Simulation summary

According to DD-r2SCANH+SOC, triclinic Ba2Ga2TaNbO10 in P-1, no. 2 has a theoretical energy gap of 5.66 eV.

At the r2SCAN meta-GGA level, hexagonal YNi2Zn in P63/mmc, no. 194 shows an enthalpy of formation of -0.39 eV per atom.

Experiment gives Al2O3 (α (sapphire), R-3c) a band gap of 8.8 eV. According to HSE06 hybrid DFT, bixbyite-type aluminum(III) oxide has a theoretical min. direct gap of 7.398 eV.

At the SCAN level, Hf4AlAsN2 in P-6m2 shows a density of states within about 0.2 eV of the Fermi energy of 0.306 states/eV per atom.

According to HSE06 hybrid DFT, cubic TiNb2Mo in Fm-3m, no. 225 has a theoretical energy gap of 0.00 eV.

At the GW (G0W0@r2SCAN) level, Cs2Mg2Si2O7 in P-31m shows a theoretical min. direct gap of 7.191 eV.

According to r2SCAN+D3(BJ), MgSiAsP in I212121 has a CBM effective mass of 0.34 m_0.

According to r2SCAN+rVV10, Heusler TaNi2Al (+1% (001) biaxial strain, out-of-plane dimension fixed) has a density of states within about 0.2 eV of the Fermi energy of 0.554 states/eV per atom, an average Fermi velocity of 3.829 10⁵ m/s, an elastic strain energy of 3.526 meV/atom and an average in-plane normal stress (+ tensile, − compressive) of 4.265 GPa.

According to HSE06 hybrid DFT, hexagonal Ba2Ag8ZnHg in P-6m2, no. 187 has a minimum optical phonon frequency ω_min at the Γ point (imaginary modes negative) of 43.03 1/cm.

At the r2SCAN+D4 level, monoclinic Cd4Br3Cl5 in Pm, no. 6 shows an atomic volume of 26.8 Å³ per atom.

Experiment gives unstrained Hf3N4 (I-43d) a band gap of 2.05 eV (soft X-ray absorption and emission spectroscopy). At the DFT-LDA level, cubic Hf3N4 in I-43d (+3% uniaxial strain along [110], other dimensions held) shows a theoretical min. direct gap of 0.895 eV.

At the r2SCAN+D3(BJ)-ATM level, monoclinic NaLiH4O2BrI in Pm, no. 6 (remark: doubtful) shows a harmonic average of the effective mass of holes over crystal directions of 0.952 m_0.